DFT results

Crystal  Space group  System  Theory  Remark  Result  measured
PbSnSTe  No. 1  -  HSE06 hybrid DFT  doubtful: the cells may differ in a second way, such as a distortion that only some of them made, so their differences needn't come from the stated change  calculated widest gap near the Fermi level 0.817 eV; calculated gap between filled and empty levels 0.817 eV  -
PbSnS$_2$  No. 1  Ge incorporated on the Sn sublattice (site 3 of 3), substituted fraction x = 1/6  B3PW91  doubtful  calculated widest gap near the Fermi level 0.607 eV; calculated gap between filled and empty levels 0.607 eV  undoped PbSnS2 (Pnma): optical gap 1.05 eV
ordered Ga$_{0.5}$Al$_{0.5}$P$_{0.5}$Sb$_{0.5}$  No. 6  -  HSE06 hybrid DFT  -  calculated widest gap near the Fermi level 0.654 eV; calculated gap between filled and empty levels 0.654 eV  -
RaZnPF  No. 129  -  DFT (PBEsol)  -  calculated widest gap near the Fermi level 0.237 eV; calculated gap between filled and empty levels 0.237 eV  -
γ-PbGe$_4$O$_9$  -  -  revM11  -  calculated widest gap near the Fermi level 10.12 eV; calculated gap between filled and empty levels 10.12 eV  -
HgZnS2  Pna21  As substituting for S (site 1 of 2), 1 in 16  MS0  -  calculated widest gap near the Fermi level 0.843 eV; calculated gap between filled and empty levels 0.000 eV  -
BaCu$_2$O$_2$  No. 141  -  DD-r²SCANH  -  calculated widest gap near the Fermi level 2.958 eV; calculated gap between filled and empty levels 2.958 eV  -
K2Ag2TiS4  C222  -  DD-RSH-CAM  -  calculated widest gap near the Fermi level 3.369 eV; calculated gap between filled and empty levels 3.369 eV  -
chalcopyrite CuBSe2  I-42d  -  mBJ  -  calculated widest gap near the Fermi level 1.983 eV; calculated gap between filled and empty levels 1.983 eV  -
K2NiF4-type Ca$_2$SiO$_4$  No. 139  Y incorporated on the Ca sublattice, substituted fraction x = 1/10  r²SCAN+D3(BJ)-ATM  -  calculated widest gap near the Fermi level 4.562 eV; calculated gap between filled and empty levels 0.000 eV  -
La$_3$Au$_3$Sb$_4$  No. 220  P incorporated on the Sb sublattice, substituted fraction x = 1/16  HSE06 hybrid DFT  -  calculated widest gap near the Fermi level 0.938 eV; calculated gap between filled and empty levels 0.938 eV  undoped La3Au3Sb4 (I-43d): band gap 0.15 eV (polycrystal, optical reflectivity)
anti-K2NiF4-type Ca$_4$Bi$_2$O  -  -  HSE06 hybrid DFT  -  calculated widest gap near the Fermi level 1.452 eV; calculated gap between filled and empty levels 1.452 eV  -
Y$_2$ScN$_3$  No. 71  Se incorporated on the N sublattice (site 2 of 2), doped with 16.7% selenium  SCAN  -  calculated widest gap near the Fermi level 0.708 eV; calculated gap between filled and empty levels 0.000 eV  -
wurtzite GaAs  -  W incorporated on the Ga sublattice, substituted fraction x = 1/24  RS-DDH  doubtful: the k-mesh, or the interpolation on it, may be too coarse  calculated widest gap near the Fermi level 0.934 eV; net spin moment of the cell 3 μB; largest spin moment on one atom 1.397 μB  undoped GaAs (sphalerite, F-43m): band gap 1.42 eV (298 K)
Al6AsSb5  Cm  neutral Sb-on-Al antisite (site 3 of 6), 48-atom cell  HSE06 hybrid DFT  -  calculated widest gap near the Fermi level 0.656 eV; calculated gap between filled and empty levels 0.547 eV  -
Hf2ZrTiSe8  P2/m  -  r²SCAN+rVV10  -  calculated widest gap near the Fermi level 0.301 eV; calculated gap between filled and empty levels 0.301 eV  -